DFT results

r2SCAN+D3(BJ) gives HfSSe3Sn (P3m1) (-1% equibiaxial strain in (0001)) a direction-averaged hole mass m_h (harmonic mean) of 0.287 m_e, an energy difference ΔE with respect to the unstrained lattice of 2.453 meV atom⁻¹ and a mean biaxial stress (tension positive) of -1.555 GPa. PBE predicts that LaAgTi2O6 (lanthanum silver titanium oxide) (P4/mmm) ((001) in-plane biaxial strain of +3.6%, no out-of-plane cell relaxation) has a mean biaxial stress (tension positive) of 11.98 GPa. SevenNet-l3i5 (machine-learned potential) predicts that FeMnB8 (iron manganese boride) (P2/m) has a bulk elastic modulus of 246 GPa. GLLB-SC gives Ba2H3NO6 (P-62m) (+1.2% biaxial strain in the (0001) plane) a calculated direct gap E_g,dir of 4.468 eV. MACE-MPA-0 (machine-learned potential) predicts that Zr2Si3C5 (R3m) has a frequency of the lowest Γ-point optical mode (negative values denote imaginary frequencies) of -71.24 cm-1. PBEsol gives Mn2OSe (R-3m) (at p = 15 GPa) a mean atomic volume of 11.8 Å³ per atom. PBEsol predicts that WCoCuAl intermetallic (P4mm) has a mean atomic volume of 12.6 Å³ per atom. GFN1-xTB (tight binding) gives Al4P3Sb (P-43m) (same cell size and shape as Al4AsP3) a polycrystalline P-wave velocity of 6.229 km/s, a transverse acoustic velocity v_T in polycrystalline form of 3.147 km/s and a Debye temperature Θ_D from the average sound velocity of 378.2 K. LAK gives CNVW (I-4m2) a magnetic moment per atom of 0.26 Bohr magnetons per atom. WC gives wurtzite-stannite Cu2S4SnZn (remark: doubtful: it includes the strain energy of another functional's geometry) an enthalpy of formation of -0.49 eV per atom. Experiment gives Cu2S4SnZn (I-4) a formation enthalpy of -467.6 kJ/mol, or -0.6058 eV/atom. PBEsol predicts that AlGaMgO4 (aluminum gallium magnesium oxide) (R3m) (-1.2% equibiaxial strain in (11-20)) has a direction-averaged hole mass m_h (harmonic mean) of 1.030 m_e, an energy difference ΔE with respect to the unstrained lattice of 2.290 meV atom⁻¹ and a mean biaxial stress (tension positive) of -2.749 GPa. PBEsol gives Sn2GeSi3N8 (Pm) (+1% biaxial strain in the (001) plane, other dimensions held) a conduction-band effective mass of 0.32 m_e. LDA gives hcp Ir (at p = 10 GPa) a mean atomic volume of 13.7 Å³ per atom. In experiments on Ir (Fm-3m) at ambient pressure, the volume is 14.15 Å³/atom (diffraction). PBE0@PBE predicts that a freestanding sheet of BrINbO (strained -0.75% along both in-plane axes) has a calculated direct gap E_g,dir of 2.547 eV. PBEsol predicts that Ni4InGaZn2 (Pmmm) has a mean atomic volume of 12.5 Å³ per atom. PBE gives Li8HfO6 (lithium hafnium oxide) (R-3) a static k value of 13.6.